Formula  Symmetry  System  Method  Result  experimental value
FeB  Pnma  -  DFT (PBEsol)  lattice parameter a 5.314 angstrom; b 2.937 angstrom; lattice parameter c 3.953 angstrom; crystallographic density Dx 7.177 g/cm³; ⟨dNN⟩ 1.953 angstrom; average distance from Fe to its 7 nearest neighbors 2.118 angstrom  a = 5.51, b = 2.95, c = 4.06 Å (powder, room-temperature XRD, on the paper's own axes), density 6.73 g/cm³ (orthorhombic, theoretical density)
MoSeTe  -  sheet, two layers, turned 180°, Te over Se  PBE+D3(BJ)  lattice parameter a 3.383 angstrom; ⟨dNN⟩ 2.595 angstrom; thickness d from the bottommost to the topmost atom 10.74 angstrom; distance between the centres of the two layers 7.248 angstrom  -
tantalum disulfide  -  ultrathin sheet, two layers, parallel, S over S  r2SCAN+D3(BJ)  lattice parameter a 3.370 angstrom; ⟨dNN⟩ 2.466 angstrom; thickness d from the bottommost to the topmost atom 9.530 angstrom; distance between the centres of the two layers 6.496 angstrom  -
ordered In₀.₅Ga₀.₅Se  -  ultrathin sheet, two layers, parallel, Se over Se  PBE+D3(BJ)  lattice parameter a 3.885 angstrom; ⟨dNN⟩ 2.571 angstrom; thickness d from the bottommost to the topmost atom 13.99 angstrom; distance between the centres of the two layers 8.856 angstrom  -
antiperovskite Sr3SnO  Pm-3m  -  DFT (PBEsol)  lattice parameter a 5.091 angstrom; crystallographic density Dx 5.003 g/cm³; ⟨dNN⟩ 2.756 angstrom; average distance from Sn to its 12 nearest neighbors 3.600 angstrom  a = 5.139 Å (cubic antiperovskite, single crystal, literature diffraction value), density 4.78 g/cm³ (perovskite type)
tungsten disulfide  -  ultrathin sheet, two layers, parallel, S over S  r2SCAN+rVV10  lattice parameter a 3.172 angstrom; ⟨dNN⟩ 2.408 angstrom; thickness d from the bottommost to the topmost atom 9.980 angstrom; distance between the centres of the two layers 6.853 angstrom  -
Sb₂Se₂Te  -  ultrathin sheet, two layers, turned 180°, Se over Sb  PBE+D3(BJ)  lattice parameter a 4.087 angstrom; ⟨dNN⟩ 2.907 angstrom; thickness d from the bottommost to the topmost atom 16.71 angstrom; distance between the centres of the two layers 9.734 angstrom  -
hexagonal close-packed lutetium  -  -  DFT (PBE)  lattice parameter a 3.511 angstrom; lattice parameter c 5.465 angstrom; crystallographic density Dx 9.963 g/cm³; ⟨dNN⟩ 3.402 angstrom; average distance from Lu to its 12 nearest neighbors 3.456 angstrom  a = 3.503 Å, density 9.84 g/cm³ (hexagonal, 298 K)
CrNF  Cmmm  -  DFT (PBEsol)  lattice parameter a 6.235 angstrom; b 6.936 angstrom; lattice parameter c 2.850 angstrom; crystallographic density Dx 4.581 g/cm³; ⟨dNN⟩ 1.904 angstrom; average distance from Cr to its 6 nearest neighbors 1.952 angstrom  -
PdAgLiO₂  #44  -  DFT (PBE)  lattice parameter a 3.018 angstrom; b 4.445 angstrom; lattice parameter c 9.498 angstrom; crystallographic density Dx 6.599 g/cm³; ⟨dNN⟩ 2.067 angstrom; average distance from Ag to its 2 nearest neighbors 2.242 angstrom  -
Si  -  sheet  rev-vdW-DF2  lattice parameter a 3.898 angstrom; ⟨dNN⟩ 2.250 angstrom; thickness d from the bottommost to the topmost atom 0.000 angstrom  -
CdMnPI  #156  -  DFT (PBE)  lattice parameter a 3.904 angstrom; lattice parameter c 7.183 angstrom; crystallographic density Dx 5.695 g/cm³; ⟨dNN⟩ 2.679 angstrom; average distance from P to its 3 nearest neighbors 2.425 angstrom  -
HfTiCN  #123  -  r2SCAN meta-GGA  lattice parameter a 3.175 angstrom; lattice parameter c 4.393 angstrom; crystallographic density Dx 9.461 g/cm³; ⟨dNN⟩ 2.197 angstrom; average distance from Ti to its 6 nearest neighbors 2.229 angstrom  -
W2SSe3  P3m1  -  PBE+D3(BJ)  lattice parameter a 3.245 angstrom; lattice parameter c 12.61 angstrom; crystallographic density Dx 9.196 g/cm³; ⟨dNN⟩ 2.493 angstrom; average distance from W to its 6 nearest neighbors 2.503 angstrom  -
magnesium iodide  -  ultrathin sheet, two layers, turned 180°, I over I  PBE+D3(BJ)  lattice parameter a 4.121 angstrom; ⟨dNN⟩ 2.914 angstrom; thickness d from the bottommost to the topmost atom 10.88 angstrom; distance between the centres of the two layers 7.518 angstrom  -
WTaS₂Se₂  #6  -  r2SCAN+D3(BJ)  lattice parameter a 5.747 angstrom; b 3.317 angstrom; lattice parameter c 6.551 angstrom; crystallographic density Dx 8.098 g/cm³; ⟨dNN⟩ 2.462 angstrom; ∠(a, c) of the conventional cell 105.5 °  -